First-principles data

Task: estimate the r2SCAN meta-GGA result for orthorhombic W$_3$VTi$_2$N$_6$ (Imm2, orthorhombic).
Answer: atomic volume 9.7 Å3/atom

Q: What does HSE03 give for cubic ordered Al$_{0.25}$In$_{0.75}$As (P-43m, cubic) (remark: doubtful: it includes the strain energy of another functional's geometry)?
A: The excess enthalpy over a mechanical mixture of F-43m InAs and F-43m AlAs is 9.361 meV atom⁻¹.

Q: What does PBE+D3(BJ) give for monoclinic ordered In$_{0.375}$Ga$_{0.625}$Se (Cm, monoclinic)?
A: The E$_f$ is -0.52 eV/atom.

Q: What does DFT (PBE) give for the (100) face of orthorhombic ZnHg$_2$TeS$_2$ (Imm2, orthorhombic) (6.4 Å film)?
A: The theoretical E$_g$ is 1.18 eV.

Measurements on CuInS2 (I-42d) find an ionisation energy of 5.05 eV.
Q: What does WC give for the (110) surface of chalcopyrite CuInS2 (I-42d) (3.9 Å film)?
A: The IP is 5.39 eV.

Q: What does LAK give for the (001) face of monoclinic lutetium niobate (LuNbO$_4$) (P2$_1$, monoclinic) (5.3 Å film) (remark: doubtful: it includes the strain energy of another functional's geometry)?
A: The surface formation energy is 2.13 J/m².

Task: estimate the DFT (PBEsol) result for the (110) surface of B2 CoAl (Pm-3m) (8.0 Å film).
Answer: surface formation energy 2.45 J/m²

Q: What does DFT (PBE) give for Ge substituting for Si in B20 CoSi (P213) (1 in 16)?
A: The energy of substitution is 0.99 eV.

Experiment gives undoped WS2 (P63/mmc) a band gap of 1.3 eV (approximate).
Task: estimate the LDA+SOC result for As substituting for S in WS2 (P63/mmc) (6.25% As).
Answer: theoretical widest band gap in the vicinity of the Fermi level 0.492 eV and theoretical E$_{LUMO}$ − E$_{HOMO}$ 0.000 eV

Q: What does DFT (PBE) give for Mn substituting for Cr in CrAl5 (P6322) (1 in 6) (remark: doubtful)?
A: The total magnetic moment per cell is 0.285 μ_B and the largest local spin magnetic moment μ$_{spin}$ is 0.353 μ_B.

Q: What does r2SCAN meta-GGA give for a neutral C-on-Ge antisite in Si2CGe (R3m) (28-atom cell)?
A: The DOS within ~0.4 eV of E$_F$ is 0.125 states/eV per atom.

Q: What does DFT (PBEsol) give for the (11-20) surface of CoFe (P-6m2) (8.7 Å film)?
A: The E$_{vac}$ − E$_F$ is 4.21 eV.

Q: What does DFT (PBEsol) give for the (001) face of C54 titanium digermanide (Fddd, orthorhombic) (10.9 Å film)?
A: The surface formation energy is 1.76 J/m².

Q: What does DFT (PBEsol) give for tetragonal Cr$_2$Nb$_2$CN (P4mm, tetragonal)?
A: The elastic stiffness coefficient c$_{33}$ is 523.4 GPa, the elastic stiffness coefficient c$_{44}$ is 126.3 GPa, the ν$_{VRH}$ is 0.261, the polycrystalline longitudinal sound velocity is 8.169 km s⁻¹, the shear sound speed (polycrystalline) is 4.649 km s⁻¹ and the Debye temperature derived from elastic moduli is 689.6 K.

When bulk LiO (P63/mmc) is measured, the optical gap is 3.0 eV (powder, 295 K, UV/Vis diffuse reflectance).
Task: estimate the HSE06@PBE result for the (11-20) face of Föppl-structure lithium peroxide (6.3 Å film).
Answer: theoretical min. direct gap 4.531 eV

Task: estimate the PBE+D3(BJ) result for cubic AgTl$_3$ (Fm-3m, cubic) (remark: doubtful: the cell and its end members may not have kept one structure).
Answer: mixing energy relative to Tl and Ag in the Im-3m structure 128.8 meV atom⁻¹

Task: estimate the MEAM (force field) result for the (11-20) face of hexagonal FeNi (P-6m2, hexagonal) (6.2 Å film).
Answer: surface formation energy 2.15 J/m²

Q: What does PBE+D4 give for the (100) face of orthorhombic cesium strontium bromide (CsSrBr$_3$) (Pnma, orthorhombic) (4.2 Å film)?
A: The IP is 6.09 eV.

Task: estimate the DFT-LDA result for the (11-20) surface of In2CuIrSn2 (R-3m) (9.0 Å film) (remark: doubtful).
Answer: DOS within ~0.2 eV of E$_F$ 0.468 states/eV per atom

Q: What does DFT (PBE) give for an ultrathin sheet of monoclinic CrMoO$_5$S (Pm, monoclinic) (1 layer) (remark: doubtful: it includes the strain energy of another functional's geometry)?
A: The E$_f$ is -1.46 eV/atom.

Q: What does HSE06@PBE give for an ultrathin sheet of trigonal ZnI$_2$O$_6$ (P3, trigonal) (2 layers) (remark: doubtful)?
A: The IP is 6.03 eV.

Task: estimate the PBEsol+D3(BJ) result for the (100) face of orthorhombic AlGa$_2$Sb$_3$ (Imm2, orthorhombic) (8.7 Å film).
Answer: theoretical E$_g$ 0.65 eV

Task: estimate the DFT (PBEsol) result for the (010) face of orthorhombic ordered Ta$_{0.5}$Nb$_{0.5}$N (Pmm2, orthorhombic) (10.3 Å film).
Answer: DOS within ~0.2 eV of E$_F$ 0.410 states/eV per atom

Task: estimate the PBE+D3(BJ) result for monoclinic ordered ReMoS$_{1.5}$SeTe$_{1.5}$ (Cm, monoclinic).
Answer: average distance between Mo and its 6 nearest neighbours 2.565 Å and average distance between Re and its 6 nearest neighbours 2.547 Å

Task: estimate the DFT (PBE) result for a neutral B monovacancy in monoclinic lithium metaborate (LiBO$_2$) (P2$_1$/c, monoclinic) (32-atom cell, from the pure elements) (remark: doubtful: it includes the strain energy of another functional's geometry).
Answer: E$_f$ 8.90 eV

Q: What does optB88-vdW give for tetragonal In$_2$SbBi (P4mm, tetragonal)?
A: The atomic volume is 31.4 Å3/atom.

Task: estimate the DFT (PBEsol) result for the (11-20) surface of HfMoN2 (P-6m2) (6.0 Å film).
Answer: mean nearest-neighbour distance 2.063 Å, film thickness (nucleus to nucleus) 4.523 Å and closest atom–atom distance 1.995 Å

Task: estimate the DFT (PBEsol) result for hexagonal Pt$_5$Sr (P6/mmm, hexagonal).
Answer: DOS within ~0.4 eV of E$_F$ 0.669 states/eV per atom

Q: What does HSE06@PBE give for a neutral Al monovacancy in wurtzite aluminum nitride (P6$_3$mc, hexagonal) (36-atom cell) (remark: doubtful)?
A: The total magnetic moment per cell is 3 μ_B.

Task: estimate the HSE06@PBE result for Lu-site Bi in rhombohedral sodium lutetium sulfide (NaLuS$_2$) (R-3m, rhombohedral) (1 in 7).
Answer: theoretical widest band gap in the vicinity of the Fermi level 3.387 eV and theoretical E$_{LUMO}$ − E$_{HOMO}$ 3.387 eV

Task: estimate the DFT-LDA result for the (110) face of tetragonal ordered Sc$_{0.5}$Al$_{0.5}$N (P4/mmm, tetragonal) (8.5 Å film).
Answer: surface formation energy 1.28 J/m²

Task: estimate the DFT (PBEsol) result for Ti-site Ga in rhombohedral TiMg$_2$GeO$_6$ (R3, rhombohedral) (1 in 4).
Answer: total magnetic moment per cell 1 μ_B and largest local spin magnetic moment μ$_{spin}$ 0.085 μ_B